Computed values

ordered Cs0.5Rb0.5SnF3 [Pm], at the lattice parameters of CsRbGe2F6
functional: PET-MAD-S 1.6 (machine-learned potential)
remark: without LO-TO splitting
ω_max(Γ): 516 1/cm

HfTa2Nb3C6 [P4mm]
functional: DFT (PBEsol)
B_0: 315 GPa

ordered CdS0.25Se0.5Te0.25 [P-4m2]
functional: DFT (PBEsol)
harmonic mean of the directional hole effective masses: 0.145 m_0
G_VRH: 15.31 GPa
polycrystalline Young's modulus (Hill): 41.75 GPa
elastic stiffness c11: 77.88 GPa
elastic stiffness c12: 32.04 GPa

GaCl2I [C2/m], at 6 GPa
functional: optPBE-vdW
remark: without LO-TO splitting
ω_max(Γ): 405 1/cm

Cu3AsTe2Se2 [C2], uniaxial strain ∥ [001]: +3%
functional: SevenNet-l3i5 (machine-learned potential)
volume: 24.6 Å^3/atom

ordered MgScMo0.5W0.5O4 [C2/m], at 15 gigapascals
functional: HISS
remark: not the ground state
lowest ω_opt(Γ) (< 0 if imaginary): -219.9 1/cm

Sc2SbTe [R-3m]
functional: rSCAN
enthalpy of formation: -1.24 eV per atom

MgSnF6 [P312]
functional: PET-MAD-S 1.6 (machine-learned potential)
lowest ω_opt(Γ) (< 0 if imaginary): 136.2 1/cm

Sr2CuNi2 [Immm]
functional: DFT (PBEsol)
remark: without LO-TO splitting
ω_max(Γ): 208 1/cm

NaYS2 [I41/amd]
functional: DFT (PBEsol)
enthalpy of formation: -1.87 eV per atom

TiRhPtIn [I-4m2]
functional: r2SCAN meta-GGA
D(E) averaged from about 0.2 eV below to about 0.2 eV above E_F: 0.366 states/eV per atom
Fermi-surface average of v_F: 2.537 10⁵ m/s
isotropically averaged Drude plasma energy: 2.277 eV
intraband plasma frequency ω_p (E ∥ c): 3.096 eV
direction-averaged ρλ: 43.38 10⁻¹⁶ Ω m²
ρλ along the c-axis: 25.20 10⁻¹⁶ Ω m²

Ba2TiSnO6 [Fm-3m]
functional: DFT (PBEsol)
maximum zone-centre vibrational frequency of the computational cell: 746.6 1/cm

Fe2CoGe [C2/m]
functional: HSE12s
theoretical energy gap: 0.00 eV

orthorhombic Cd2SnO4
functional: r2SCAN meta-GGA
lattice parameter along the a axis: 5.587 Å
length of lattice vector b: 9.934 Å
cell parameter along the c axis: 3.200 Å
crystal density: 7.621 g/cm³
mean NN distance: 2.129 Å
measured: a = 5.546, b = 9.888, c = 3.193 Å (diffraction, on the paper's own axes)

Rb2PdO2 [Cmc21]
functional: r2SCAN meta-GGA
conduction-band effective mass: 2.37 m_0

NaLaTe2 [R3m]
functional: DFT (PBEsol)
volume: 34.4 Å^3/atom